[GGA-PBE] orthorhombic TiPtSi (space group Pnma): lattice constant a = 6.371 Å, lattice constant b = 3.816 Å, lattice constant c = 7.395 Å, density = 10.01 g/cm³, mean distance to the nearest neighbour = 2.484 Å; vs lab value: a = 6.336, b = 3.802, c = 7.337 Å (powder XRD, on the paper's own axes)
[GGA-PBEsol] ZrTiN2 (space group P4/mmm): lattice constant a = 3.120 Å, lattice constant c = 4.394 Å, density = 6.489 g/cm³, mean distance to the nearest neighbour = 2.197 Å, shortest distance from Zr to its first shell of neighbours = 2.197 Å, longest distance from Zr to its first shell of neighbours = 2.206 Å
[GGA-PBEsol] monoclinic TaVO5 (space group P2/m): lattice constant a = 5.422 Å, lattice constant b = 3.423 Å, lattice constant c = 11.80 Å, density = 4.730 g/cm³, mean distance to the nearest neighbour = 1.785 Å, β of the conventional cell = 91.65 °
[PBE+U] Eu2Au2Cd (space group P4/mbm): lattice constant a = 8.093 Å, lattice constant c = 4.256 Å
[GGA-PBE] AuPSn2O6 (space group Pmm2) (remark: doubtful): lattice constant a = 4.064 Å, lattice constant b = 8.855 Å, lattice constant c = 3.897 Å
[r2SCAN+D3(BJ)] SiS2-type BeCl2, +2.4% isotropic strain within the (001) plane: lattice constant a = 5.303 Å, lattice constant b = 9.970 Å, lattice constant c = 5.191 Å, density = 1.934 g/cm³, mean distance to the nearest neighbour = 2.026 Å, shortest distance from Cl to its first shell of neighbours = 2.026 Å; vs lab value: BeCl2 (Ibam): a = 5.285, b = 9.807, c = 5.227 Å (diffraction, on the paper's own axes); unstrained BeCl2 (orthorhombic, Ibam): density 1.9 g/cm³
[GGA-PBE] Cu2TlTe2 (space group I4/mmm), at 1 GPa: lattice constant a = 3.992 Å, lattice constant c = 15.47 Å, density = 7.903 g/cm³, mean distance to the nearest neighbour = 2.815 Å, shortest distance from Tl to its first shell of neighbours = 3.551 Å, longest distance from Tl to its first shell of neighbours = 4.353 Å; vs lab value: Cu2TlTe2 (I4/mmm) at ambient pressure: c = 15.21 Å (single crystal, single-crystal X-ray diffraction)
[GGA-PBEsol] trigonal InGaAlN3 (space group P3m1), +1.2% uniaxial strain parallel to [0001]: lattice constant a = 3.250 Å, lattice constant c = 8.179 Å, density = 5.627 g/cm³, mean distance to the nearest neighbour = 1.958 Å, shortest distance from Ga to its first shell of neighbours = 1.964 Å, longest distance from Ga to its first shell of neighbours = 1.987 Å
[GGA-PBEsol] rhombohedral LiScS2 (space group R-3m), -3% isotropic strain within the (0001) plane: lattice constant a = 3.537 Å, lattice constant c = 18.30 Å, density = 2.916 g/cm³, mean distance to the nearest neighbour = 2.539 Å, shortest distance from Li to its first shell of neighbours = 2.568 Å, longest distance from Li to its first shell of neighbours = 2.568 Å; vs lab value: unstrained LiScS2 (α-NaFeO2 type, R-3m): a = 3.687, c = 18.318 Å
[GGA-PBEsol] tetragonal Fe6GaSn (space group P4/mmm): lattice constant a = 3.701 Å, lattice constant c = 7.229 Å, density = 8.779 g/cm³, mean distance to the nearest neighbour = 2.549 Å, shortest distance from Sn to its first shell of neighbours = 2.617 Å, longest distance from Sn to its first shell of neighbours = 2.649 Å
[PBE+U] trigonal K2Mn4O7 (space group P-31m): lattice constant a = 5.268 Å, lattice constant c = 7.086 Å
[GGA-PBEsol] monoclinic ZnGa6SiN8 (space group Pm): lattice constant a = 5.504 Å, lattice constant b = 3.140 Å, lattice constant c = 10.28 Å, density = 5.830 g/cm³, mean distance to the nearest neighbour = 1.884 Å, β of the conventional cell = 90.25 °
[GGA-PBE] RuNi3Si2 (space group P-3m1): lattice constant a = 3.930 Å, lattice constant c = 5.182 Å, density = 7.986 g/cm³, mean distance to the nearest neighbour = 2.373 Å
[PBE+U] orthorhombic GdIr2B2 (space group Fddd): lattice constant a = 5.938 Å, lattice constant b = 9.343 Å, lattice constant c = 10.76 Å; vs lab value: a = 5.83, b = 9.275, c = 10.772 Å (diffraction, on the paper's own axes)
[GGA-PBE] NaLaZr2O6 (space group P4/mmm), at 12 GPa: lattice constant a = 4.011 Å, lattice constant c = 8.228 Å, density = 5.523 g/cm³, mean distance to the nearest neighbour = 2.178 Å
[GGA-PBEsol] hcp Cd, -3% isotropic strain within the (0001) plane: lattice constant a = 2.838 Å, mean distance to the nearest neighbour = 2.838 Å, shortest distance from Cd to its first shell of neighbours = 2.838 Å; vs lab value: unstrained Cd (hexagonal, P63/mmc): a = 2.98, c = 5.62 Å
[GGA-PBEsol] orthorhombic MnCoB4 (space group Pmm2): lattice constant a = 2.809 Å, lattice constant b = 4.337 Å, lattice constant c = 3.743 Å, density = 5.721 g/cm³, mean distance to the nearest neighbour = 1.877 Å, shortest distance from Mn to its first shell of neighbours = 2.037 Å
[GGA-PBEsol] hexagonal RbSr2AsI2 (space group P-6m2): lattice constant a = 4.518 Å, lattice constant c = 12.95 Å, density = 4.275 g/cm³, mean distance to the nearest neighbour = 3.319 Å
[GGA-PBE] Zr3Ge3N8 (space group Imm2), -1% uniaxial strain along [001]: lattice constant a = 6.023 Å, lattice constant b = 6.339 Å, lattice constant c = 9.131 Å, density = 5.750 g/cm³, mean distance to the nearest neighbour = 1.983 Å, shortest distance from Zr to its first shell of neighbours = 2.047 Å
[r²SCAN] trigonal GaAl2As3 (space group P3m1), +1.5% isotropic strain within the (0001) plane: lattice constant a = 4.074 Å, lattice constant c = 9.759 Å, density = 4.126 g/cm³, mean distance to the nearest neighbour = 2.460 Å, shortest distance from As to its first shell of neighbours = 2.458 Å, longest distance from As to its first shell of neighbours = 2.485 Å
[GGA-PBE] α-HFeO2, +1% isotropic strain within the (010) plane: lattice constant a = 10.12 Å, lattice constant b = 3.001 Å, lattice constant c = 4.702 Å, density = 4.134 g/cm³, mean distance to the nearest neighbour = 1.439 Å, shortest distance from H to its first shell of neighbours = 0.988 Å; vs lab value: HFeO2 (Pnma): a = 9.956, b = 3.021, c = 4.608 Å (295 K, on the paper's own axes); unstrained HFeO2 (goethite, Pnma): density 4.28 g/cm³ (natural mineral, given as specific gravity)
[GGA-PBE] monoclinic Sc2InAlGaN5 (space group Cm), +1.5% isotropic strain within the (001) plane: lattice constant a = 10.43 Å, lattice constant b = 3.159 Å, lattice constant c = 7.708 Å, density = 5.517 g/cm³, mean distance to the nearest neighbour = 2.119 Å, shortest distance from Ga to its first shell of neighbours = 2.032 Å
[r2SCAN+D3(BJ)] monoclinic Se3Cl2 (space group P21/c), +1.2% uniaxial strain parallel to [100]: lattice constant a = 7.048 Å, lattice constant b = 7.942 Å, lattice constant c = 10.86 Å, density = 3.876 g/cm³, mean distance to the nearest neighbour = 2.302 Å, shortest distance from Se to its first shell of neighbours = 2.221 Å
[GGA-PBE] orthorhombic Er5Co6In11 (space group Cmmm): lattice constant a = 14.52 Å, lattice constant b = 14.53 Å, lattice constant c = 4.283 Å
[GGA-PBEsol] rhombohedral Al2PAs (space group R3m), -0.5% uniaxial strain parallel to [1-100]: lattice constant a = 3.928 Å, lattice constant c = 19.33 Å, density = 3.072 g/cm³, mean distance to the nearest neighbour = 2.390 Å, shortest distance from P to its first shell of neighbours = 2.371 Å, longest distance from P to its first shell of neighbours = 2.395 Å
[GGA-PBE] Ti2AlC MAX phase, at 3 gigapascals: lattice constant a = 3.046 Å, lattice constant c = 13.63 Å, density = 4.084 g/cm³, mean distance to the nearest neighbour = 2.291 Å, shortest distance from Al to its first shell of neighbours = 2.866 Å, longest distance from Al to its first shell of neighbours = 3.046 Å; vs lab value: Ti2AlC (211 MAX phase, P63/mmc) at ambient pressure: density 4.1 g/cm³; Ti2AlC (P63/mmc) at ambient pressure: a = 3.058, c = 13.649 Å (polycrystal)
[GGA-PBEsol] monoclinic GaAl5P2Sb4 (space group Cm), +1.5% uniaxial strain parallel to [010]: lattice constant a = 15.43 Å, lattice constant b = 4.242 Å, lattice constant c = 9.984 Å, density = 3.986 g/cm³, mean distance to the nearest neighbour = 2.521 Å, shortest distance from Al to its first shell of neighbours = 2.447 Å
[r²SCAN] Hf2TiMoC4 (space group C2/m), -1.5% uniaxial strain along [010]: lattice constant a = 10.56 Å, lattice constant b = 3.122 Å, lattice constant c = 5.506 Å, density = 10.20 g/cm³, mean distance to the nearest neighbour = 2.209 Å, shortest distance from Ti to its first shell of neighbours = 2.190 Å
[GGA-PBE] orthorhombic CsAuAgCl3 (space group Ama2), +1.2% isotropic strain within the (001) plane: lattice constant a = 6.299 Å, lattice constant b = 14.53 Å, lattice constant c = 9.363 Å, density = 4.218 g/cm³, mean distance to the nearest neighbour = 2.667 Å, shortest distance from Au to its first shell of neighbours = 2.331 Å
[GGA-PBE] InGaAs2 (space group P3m1): lattice constant a = 4.211 Å, lattice constant c = 6.954 Å, density = 5.201 g/cm³, mean distance to the nearest neighbour = 2.543 Å, shortest distance from As to its first shell of neighbours = 2.496 Å, longest distance from As to its first shell of neighbours = 2.681 Å
[GGA-PBE] tetragonal Ca2FeMoBi4 (space group P-4m2), at 1.5 gigapascals: lattice constant a = 4.394 Å, lattice constant c = 10.69 Å, density = 8.594 g/cm³, mean distance to the nearest neighbour = 2.993 Å, shortest distance from Mo to its first shell of neighbours = 2.802 Å, longest distance from Mo to its first shell of neighbours = 3.107 Å
[rev-vdW-DF2] Sn3Si3C4Ge2 (space group P3m1): lattice constant a = 3.354 Å, lattice constant c = 20.67 Å, density = 5.226 g/cm³, mean distance to the nearest neighbour = 2.116 Å, shortest distance from C to its first shell of neighbours = 1.883 Å, longest distance from C to its first shell of neighbours = 2.179 Å